Within r²SCAN, Cs1 La1 O2 [R3̄m, rhombohedral] is found to have a formation energy of -2.8 eV atom⁻¹. Within r²SCAN, Ga1 Mo2 N1 [P6₃/mmc, hexagonal] is found to have a formation energy of -0.2 eV atom⁻¹. Er1 Hf2 Os3 [P4/mmm, tetragonal] was studied in r²SCAN, where its formation energy equals -0.6 eV atom⁻¹. Within r²SCAN, Ti4C3N [R-3m] is found to have a formation energy of -1.2 eV atom⁻¹. Within r²SCAN, Re1 Si1 Zr1 [P4/nmm, tetragonal] is found to have a formation energy of -0.6 eV atom⁻¹. 2H delafossite CuGaO₂ was studied in r2SCAN+U, where its formation energy equals -1.6 eV atom⁻¹. Al6 Mo1 Zr1 [P4/mmm, tetragonal] was studied in GGA-PBEsol, where its formation energy equals -0.4 eV atom⁻¹. Within r²SCAN, ordered Mg₀.₅Zn₀.₅Te₀.₁₂₅S₀.₈₇₅ [F4̄3m, cubic] is found to have a formation energy of -1.2 eV atom⁻¹. F1 N3 Ta2 [Amm2, orthorhombic] was studied in r²SCAN, where its formation energy equals -1.7 eV atom⁻¹. C1 Dy1 Os2 Si1 [Cmcm, orthorhombic] was studied in r²SCAN, where its formation energy equals -0.6 eV atom⁻¹. Al7 Ho3 Pt2 [R3̄m, rhombohedral] was studied in r²SCAN, where its formation energy equals -0.8 eV atom⁻¹. ReC [P-6m2] was studied in r²SCAN, where its formation energy equals 0.2 eV atom⁻¹. Within r²SCAN, Zn8TeSe2S5 [C2] is found to have a formation energy of -0.9 eV atom⁻¹. Within r²SCAN, B2 O7 Si1 Sr2 [P4̄2₁m, tetragonal] is found to have a formation energy of -3.0 eV atom⁻¹. Al3 Hf4 Sc2 [P6₃/mcm, hexagonal] was studied in GGA-PBEsol, where its formation energy equals -0.3 eV atom⁻¹. Within GGA-PBEsol, Sc2Ti2V3Mo5B8C4 [Amm2] is found to have a formation energy of -0.7 eV atom⁻¹. SrBeSi2N4 [P-62c] was studied in r²SCAN, where its formation energy equals -1.4 eV atom⁻¹. Fe2 La1 O5 Ra1 [Pmma, orthorhombic] was studied in r2SCAN+U, where its formation energy equals -2.5 eV atom⁻¹. NiCuAl3 [P-3m1] was studied in r²SCAN, where its formation energy equals -0.5 eV atom⁻¹. Within r²SCAN, Al1 O4 W1 [C2/m, monoclinic] is found to have a formation energy of -2.7 eV atom⁻¹. Within r²SCAN, Mg2ZnSeS2 [Cmc21] is found to have a formation energy of -1.4 eV atom⁻¹. Ca3 Cd1 O12 Ti3 Zr1 [P2, monoclinic] was studied in r²SCAN, where its formation energy equals -3.2 eV atom⁻¹. Within r²SCAN, HfMoNiB2 [Imm2] is found to have a formation energy of -0.6 eV atom⁻¹. Al1 La1 O6 Sc1 Y1 [P4₂, tetragonal] was studied in r²SCAN, where its formation energy equals -3.7 eV atom⁻¹. Within r2SCAN+rVV10, Se1 Tl1 [Fm3̄m, cubic] is found to have a formation energy of -0.3 eV atom⁻¹. In experiments on Se1 Tl1 (α, I4/mcm), the formation enthalpy is -61 kJ/mol (298.15 K, electrochemical cell). WC-type TaC [P6̄m2, hexagonal] was studied in r²SCAN, where its formation energy equals -0.3 eV atom⁻¹. As measured, TaC (fcc, Fm-3m) has a formation enthalpy of -0.781 eV/atom (298 K). Within GGA-PBEsol, Mg2 O1 Sc6 [Fm3̄m, cubic] is found to have a formation energy of -0.7 eV atom⁻¹. Within r²SCAN, LiSi2N3 [P61] is found to have a formation energy of -1.3 eV atom⁻¹. Within r²SCAN, Co2 Fe3 Mn3 Ni4 [P4/mmm, tetragonal] is found to have a formation energy of -0.2 eV atom⁻¹. In7 Pd3 [Im3̄m, cubic] was studied in r²SCAN, where its formation energy equals -0.5 eV atom⁻¹. In experiments on it, the formation enthalpy is -430 kJ/mol, or -0.446 eV per atom (at 300 K, by direct drop calorimetry). MgV3Si2O8 [R-3m] was studied in r²SCAN, where its formation energy equals -2.7 eV atom⁻¹.